Simulation summary

Compound	Symmetry	Case	experiment	Functional	Remark	Result
beta-AlF3	-	-	volume = 12.36 Å³/atom (diffraction)	DFT (PBE)	-	average volume per atom 12.9 Å³/atom
rocksalt AgCl	Fm-3m	-	electronic permittivity = 4, refractive index = 2.071 (cubic, 293 K)	DFT-LDA	-	mean high-frequency relative permittivity 5.853; long-wavelength refractive index n∞ averaged over polarisation directions 2.419; signed birefringence (nε − nω) 0.000
NiFe2IrO6	P-1	-	-	PBE+U	-	average volume per atom 10.4 Å³/atom
FeMn2CSn	P4/mmm	-	-	r2SCAN meta-GGA	doubtful	average volume per atom 13.4 Å³/atom
SnI2	-	sheet	-	rSCAN	-	valence band maximum below the vacuum level 6.20 eV
tetragonal ZrAl3	-	-	volume = 17.26 Å³/atom (diffraction)	r2SCAN meta-GGA	-	average volume per atom 17.2 Å³/atom
NiAs-type MoN	P63/mmc	+1.5% uniaxial strain along [0001]	unstrained MoN (P63mc): volume = 10.01 Å³/atom (diffraction)	DFT-LDA	-	average volume per atom 9.8 Å³/atom
Sc2AlN3	P-3m1	-	-	DFT (PBE)	-	average volume per atom 10.5 Å³/atom
TiWCo3Al3	R-3m	-	-	SCAN	-	theoretical bandgap energy 0.00 eV
Ga3Al2N2As3	R3m	-	-	r2SCAN meta-GGA	doubtful: it includes the strain energy of another functional's geometry	E_form -0.44 eV per atom
LuTaO4	I-4m2	on the lattice of ScTaO4	-	LAK	-	theoretical min. direct gap 3.832 eV
Cs4InNbBr12	R-3m	+0.8% uniaxial strain along [11-20]	-	PET-MAD-S 1.6 (machine-learned potential)	-	strain energy Es 0.030 meV per atom; uniaxial stress (tension positive) 0.069 GPa
CaCuSnO4	I4mm	-	-	DFT (PBEsol)	-	E_form -1.64 eV per atom
HfWO5	Pm	-2% biaxial strain in the (001) plane	-	DFT (PBEsol)	-	lattice parameter along the a axis 3.798 angstrom; unit cell dimension b 3.719 angstrom; c 6.600 angstrom; D_calc 7.954 g/cm³; avg. NN distance rNN 1.887 angstrom; shortest O nearest-neighbour distance 1.787 angstrom
HfSc3N4	Pm-3m	+3% uniaxial strain along [001]	-	DFT (PBE)	-	average volume per atom 11.7 Å³/atom
Cr2SSe	P3m1	-	-	SevenNet-0 (machine-learned potential)	-	average volume per atom 22.2 Å³/atom
Hf2SnSiO8	I-4m2	+3% biaxial strain in the (100) plane	-	r2SCAN meta-GGA	-	c 6.569 angstrom; D_calc 7.065 g/cm³; avg. NN distance rNN 1.845 angstrom; shortest Sn nearest-neighbour distance 1.938 angstrom; distance from tin to the furthest atom in its first coordination sphere 1.941 angstrom; perpendicular strain ε⊥ along the (100) normal -2.318 %
VGe2As	-	sheet, +1% biaxial strain in its plane	-	r2SCAN+rVV10	doubtful	WF 4.59 eV
SnSSe	Cm	Cm order with 42% unlike pairs	-	PBE+D3(BJ)	-	configurational energy relative to the ordered Cm structure containing 50% unlike pairs 0.600 meV per atom
NbSb2	C2/m	-1.6% biaxial strain in the (010) plane	unstrained NbSb2 (C2/m): volume = 22.25 Å³/atom (130 K, diffraction)	r2SCAN meta-GGA	-	average volume per atom 22.4 Å³/atom
V2TaMoP4	P-6m2	-	-	MACE-MPA-0 (machine-learned potential)	without LO-TO splitting	maximum zone-center phonon frequency (no LO-TO splitting) 306 cm^-1
rutile MgF2	P42/mnm	+3% biaxial strain in the (001) plane, other dimensions held	-	DFT-LDA	-	strain energy Es 12.32 meV per atom; average in-plane stress (tensile positive) 6.553 GPa
Mo2SSe3	-	sheet	-	r2SCAN meta-GGA	-	lattice parameter along the a axis 3.285 angstrom; unit cell dimension b 5.685 angstrom; avg. NN distance rNN 2.468 angstrom; vertical distance between the top and bottom atoms 3.364 angstrom
CdZnTe2	P-4m2	-0.8% uniaxial strain along [001]	-	DFT (PBE)	doubtful	mean high-frequency relative permittivity 9.567; long-wavelength refractive index n∞ averaged over polarisation directions 3.093